HSE06 predicts that Ti4CaSrO10 [P1, triclinic] (-3% biaxial strain in the (100) plane) has a cell parameter a of 5.766 angstrom, a cell length b of 5.538 angstrom, a lattice constant c of 7.139 angstrom, a ρ of 3.965 g/cm^3, an average nearest-neighbour interatomic distance of 1.870 angstrom and a minimum first-shell distance around Ti of 1.773 angstrom.
PBEsol gives BiInSb2Te6 [C2] (Imm2 order with 42% unlike pairs) a cell parameter a of 7.483 angstrom, a cell length b of 22.50 angstrom, a lattice constant c of 4.411 angstrom, a ρ of 7.125 g/cm^3 and an average nearest-neighbour interatomic distance of 3.086 angstrom.
r2SCAN gives Nb2SrBa3O9 [P63/mmc, hexagonal] (+1% biaxial strain in the (0001) plane) a cell parameter a of 6.082 angstrom, a lattice constant c of 15.77 angstrom, a ρ of 5.455 g/cm^3, an average nearest-neighbour interatomic distance of 2.163 angstrom, a minimum first-shell distance around Nb of 1.878 angstrom and a longest Nb–neighbour distance in the first coordination sphere of 1.878 angstrom. In experiments on unstrained Nb2SrBa3O9 (P63/mmc), a = 6.064, c = 15.38 Å (diffraction).
r2SCAN predicts that wurtzite CdO [P63mc, hexagonal] (started as wurtzite) has a cell parameter a of 3.665 angstrom, a lattice constant c of 5.663 angstrom, a ρ of 6.473 g/cm^3, an average nearest-neighbour interatomic distance of 2.200 angstrom and a d_min(Cd–any atom) of 2.200 angstrom. Experiment gives CdO (rock-salt, Fm-3m) a density of 8.15 g/cm³.
HSE06 predicts that In3ZnAsTe4 [P1, triclinic] (P1 order with 50% unlike pairs) has a cell parameter a of 6.202 angstrom, a cell length b of 7.572 angstrom, a lattice constant c of 7.594 angstrom, a ρ of 5.561 g/cm^3 and an average nearest-neighbour interatomic distance of 2.639 angstrom.
HSE06 predicts that PbSnCaSrTe4 [P2/m, monoclinic] (+1% uniaxial strain along [010]) has a cell parameter a of 7.944 angstrom, a cell length b of 4.639 angstrom, a lattice constant c of 7.987 angstrom, a ρ of 5.772 g/cm^3, an average nearest-neighbour interatomic distance of 3.229 angstrom and a minimum first-shell distance around Pb of 3.293 angstrom.
r2SCAN gives half-Heusler PtTiGe [F-43m, cubic] a cell parameter a of 5.950 angstrom, a ρ of 9.951 g/cm^3 and an average nearest-neighbour interatomic distance of 2.576 angstrom. Experiment gives PtTiGe (F-43m) a = 5.935 Å (powder, diffraction).
HSE06 predicts that AlY3Te6 [R-3, rhombohedral] (at 2 GPa) has a cell parameter a of 7.315 angstrom, a lattice constant c of 19.91 angstrom, a ρ of 5.718 g/cm^3, an average nearest-neighbour interatomic distance of 2.860 angstrom, a minimum first-shell distance around Te of 2.788 angstrom and a longest Te–neighbour distance in the first coordination sphere of 3.060 angstrom.
r2SCAN predicts that layered perovskite Nb2Sr2O7 [Cmc21, orthorhombic] (-3% uniaxial strain along [100]) has a cell parameter a of 3.845 angstrom, a cell length b of 27.02 angstrom, a lattice constant c of 5.863 angstrom, a ρ of 5.158 g/cm^3, an average nearest-neighbour interatomic distance of 2.000 angstrom and a minimum first-shell distance around Sr of 2.462 angstrom. Experimentally, Nb2Sr2O7 (Cmc21) has a = 3.933, b = 26.726, c = 5.683 Å (on the paper's own axes). Experimentally, unstrained Nb2Sr2O7 (Cmc21) has a density of 5.1 g/cm³ (X-ray density).
r2SCAN gives Ge4SSeTe2 [R3m, rhombohedral] (R3m order with 20% unlike pairs) a cell parameter a of 4.025 angstrom, a lattice constant c of 42.77 angstrom, a ρ of 5.452 g/cm^3 and an average nearest-neighbour interatomic distance of 2.694 angstrom.
HSE06 gives MnK2GeF6 [R-3, rhombohedral] (-2% biaxial strain in the (0001) plane) a cell parameter a of 5.987 angstrom, a lattice constant c of 15.10 angstrom, a ρ of 3.398 g/cm^3, an average nearest-neighbour interatomic distance of 2.233 angstrom, a minimum first-shell distance around F of 2.107 angstrom and a longest F–neighbour distance in the first coordination sphere of 2.214 angstrom.
r2SCAN gives Al7InN2P6 [Pmm2, orthorhombic] (-2.4% uniaxial strain along [010]) a cell parameter a of 3.707 angstrom, a cell length b of 7.277 angstrom, a lattice constant c of 10.60 angstrom, a ρ of 3.006 g/cm^3, an average nearest-neighbour interatomic distance of 2.162 angstrom and a minimum first-shell distance around Al of 1.967 angstrom.
HSE06 predicts that ZnCa2NSb [P21/m, monoclinic] (+0.5% biaxial strain in the (100) plane) has a cell parameter a of 6.936 angstrom, a cell length b of 4.046 angstrom, a lattice constant c of 8.331 angstrom, a ρ of 4.205 g/cm^3, an average nearest-neighbour interatomic distance of 2.251 angstrom and a minimum first-shell distance around Sb of 2.577 angstrom.
r2SCAN predicts that HfMoO5 [Amm2] (at 2 GPa) has a cell parameter a of 3.814 angstrom, a cell length b of 3.827 angstrom, a lattice constant c of 13.28 angstrom, a ρ of 6.074 g/cm^3, an average nearest-neighbour interatomic distance of 1.894 angstrom and an average Hf-site bond length (6 nearest neighbors) of 2.078 angstrom.
r2SCAN+D3(BJ) gives C10H16N4O4 [P21/c, monoclinic] (at 2 GPa) a cell parameter a of 4.794 angstrom, a cell length b of 22.13 angstrom, a lattice constant c of 6.883 angstrom, a ρ of 1.496 g/cm^3, an average nearest-neighbour interatomic distance of 1.114 angstrom and a minimum first-shell distance around N of 1.030 angstrom.
r2SCAN predicts that W5Ti2 [C2/m, monoclinic] (-0.8% uniaxial strain along [010]) has a cell parameter a of 10.05 angstrom, a cell length b of 3.148 angstrom, a lattice constant c of 7.126 angstrom, a ρ of 15.10 g/cm^3, an average nearest-neighbour interatomic distance of 2.708 angstrom and a minimum first-shell distance around Ti of 2.740 angstrom.
PBEsol gives Nb2Se [C2/m] a cell parameter a of 13.87 angstrom, a cell length b of 3.393 angstrom, a lattice constant c of 9.251 angstrom, a ρ of 8.086 g/cm^3, an average nearest-neighbour interatomic distance of 2.653 angstrom and a β (conventional cell) of 92.35 °. In the lab, it shows a = 13.992, b = 3.422, c = 9.283 Å (crystal structure determination, on the paper's own axes).
r2SCAN+rVV10 gives PtHfS3Te [P3m1, trigonal] (+1.5% uniaxial strain along [0001]) a cell parameter a of 3.692 angstrom, a lattice constant c of 11.80 angstrom, a ρ of 7.123 g/cm^3, an average nearest-neighbour interatomic distance of 2.531 angstrom, a minimum first-shell distance around Hf of 2.545 angstrom and a longest Hf–neighbour distance in the first coordination sphere of 2.564 angstrom.
r2SCAN gives Mg3Zn2CdSe3Te3 [Cm] a cell parameter a of 7.497 angstrom, a cell length b of 13.00 angstrom, a lattice constant c of 7.464 angstrom, a ρ of 4.533 g/cm^3, an average nearest-neighbour interatomic distance of 2.566 angstrom and a β (conventional cell) of 109.5 °.
r2SCAN gives Sn2Pb3MgSe6 [P3m1, trigonal] (-2% uniaxial strain along [11-20]) a cell parameter a of 4.238 angstrom, a lattice constant c of 21.14 angstrom, a ρ of 6.944 g/cm^3, an average nearest-neighbour interatomic distance of 2.963 angstrom, a minimum first-shell distance around Se of 2.802 angstrom and a longest Se–neighbour distance in the first coordination sphere of 3.095 angstrom.
r2SCAN gives HfCrNaTe4 [Cm, monoclinic] a cell parameter a of 15.78 angstrom, a cell length b of 4.052 angstrom, a lattice constant c of 6.921 angstrom, a ρ of 5.772 g/cm^3, an average nearest-neighbour interatomic distance of 2.856 angstrom and a β (conventional cell) of 96.71 °.
r2SCAN gives Ni2Sc7Te2 [Imm2, orthorhombic] (+1.5% uniaxial strain along [100]) a cell parameter a of 3.726 angstrom, a cell length b of 14.29 angstrom, a lattice constant c of 8.950 angstrom, a ρ of 4.790 g/cm^3, an average nearest-neighbour interatomic distance of 2.721 angstrom and a minimum first-shell distance around Ni of 2.597 angstrom.
r2SCAN+D3(BJ) gives C5H8N4O4 [Cc, monoclinic] (at 2 GPa) (remark: doubtful: two programs disagree under rVV10) a cell parameter a of 15.75 angstrom. When C5H8N4O4 (Cc) is measured, a = 16.047, b = 5.028, c = 10.388 Å (single crystal, 100 K, single-crystal X-ray diffraction, on the paper's own axes).
r2SCAN+D3(BJ) gives Sb3Ga3N5As [P3m1, trigonal] a cell parameter a of 3.244 angstrom, a lattice constant c of 22.97 angstrom, a ρ of 5.707 g/cm^3, an average nearest-neighbour interatomic distance of 2.044 angstrom, a minimum first-shell distance around Ga of 1.875 angstrom and a longest Ga–neighbour distance in the first coordination sphere of 1.891 angstrom.
r2SCAN gives Ag2CoSc3 [Cmmm, orthorhombic] (+1.2% biaxial strain in the (001) plane) a cell parameter a of 4.689 angstrom, a cell length b of 14.02 angstrom, a lattice constant c of 6.716 angstrom, a ρ of 6.162 g/cm^3, an average nearest-neighbour interatomic distance of 2.779 angstrom and a minimum first-shell distance around Sc of 2.683 angstrom.
r2SCAN gives Zr2TiCo2Si3 [Cmc21] (+1% biaxial strain in the (001) plane) a cell parameter a of 3.793 angstrom, a cell length b of 10.03 angstrom, a lattice constant c of 12.61 angstrom, a ρ of 5.988 g/cm^3, an average nearest-neighbour interatomic distance of 2.427 angstrom and a minimum first-shell distance around Si of 2.252 angstrom.
PBEsol predicts that BeZn2SeTe2 [P3m1] has a cell parameter a of 4.086 angstrom, a lattice constant c of 9.999 angstrom, a ρ of 5.443 g/cm^3 and an average nearest-neighbour interatomic distance of 2.422 angstrom.
r2SCAN+rVV10 predicts that SnPbSe2 [Amm2, orthorhombic] (+1% uniaxial strain along [010]) has a cell parameter a of 4.300 angstrom, a cell length b of 4.313 angstrom, a lattice constant c of 11.91 angstrom, a ρ of 7.277 g/cm^3, an average nearest-neighbour interatomic distance of 2.761 angstrom and a minimum first-shell distance around Pb of 2.862 angstrom.
r2SCAN gives Ta3B4 [Immm] (+2.4% biaxial strain in the (001) plane) a cell parameter a of 3.212 angstrom, a cell length b of 3.368 angstrom, a lattice constant c of 13.85 angstrom, a ρ of 12.99 g/cm^3, an average nearest-neighbour interatomic distance of 2.077 angstrom and a minimum first-shell distance around Ta of 2.373 angstrom. Measurements on Ta3B4 (Immm) find a = 3.133 Å (on the paper's own axes). Measurements on unstrained Ta3B4 (Immm) find a density of 13.6 g/cm³ (given as specific gravity).
rev-vdW-DF2 predicts that VHf2S6 [R-3, rhombohedral] (-1.5% biaxial strain in the (0001) plane) has a cell parameter a of 5.972 angstrom, a lattice constant c of 17.32 angstrom, a ρ of 5.591 g/cm^3, an average nearest-neighbour interatomic distance of 2.426 angstrom, a minimum first-shell distance around V of 2.401 angstrom and a longest V–neighbour distance in the first coordination sphere of 2.401 angstrom.
PBEsol predicts that Co6Ta2B [Fm-3m, cubic] (no spin) has a cell parameter a of 7.344 angstrom, a ρ of 12.18 g/cm^3 and an average nearest-neighbour interatomic distance of 2.066 angstrom.
r2SCAN predicts that VCoO4 [Cmmm, orthorhombic] (+1% biaxial strain in the (100) plane) has a cell parameter a of 6.143 angstrom, a cell length b of 6.309 angstrom, a lattice constant c of 2.857 angstrom, a ρ of 5.215 g/cm^3, an average nearest-neighbour interatomic distance of 1.875 angstrom and a minimum first-shell distance around O of 1.862 angstrom.